Computed values

formula	symmetry	system	functional	remark	result	experiment
CuCrO2	Cmcm	-	SOGGA	-	volume 10.4 Å³ per atom	CuCrO2 (R-3m): volume 10.91 Å³/atom (diffraction)
KClF	I4/mmm	-	GGA-PBEsol	-	volume 21.6 Å³ per atom	-
InAl2P2As	I-4m2	biaxially strained by -3% in the (110) plane	r²SCAN	-	elastic strain energy 16.03 meV per atom; mean in-plane stress σ_∥ (positive = tensile) -3.851 GPa	-
NaLi2Zr3Rh3Sn3	Imm2	-	GGA-PBEsol	-	calculated bandgap energy 1.33 eV	-
Au2SnSb	R-3m	+1.5% biaxial strain in the (11-20) plane	GGA-PBEsol	-	calculated bandgap energy 0.00 eV	-
In5P4Sb	Imm2	-3.6% biaxial strain in the (100) plane	MACE-MPA-0 (machine-learned potential)	without LO-TO splitting	highest-frequency Γ mode without LO–TO splitting 344 cm-1	-
GaAl2BN4	I-42m	-	PET-OMAD-S (machine-learned potential)	-	formation energy per atom -1.10 eV atom⁻¹	-
IBr3	P-1	external pressure of 3 GPa	DFT-LDA	without LO-TO splitting	highest-frequency Γ mode without LO–TO splitting 223 cm-1	-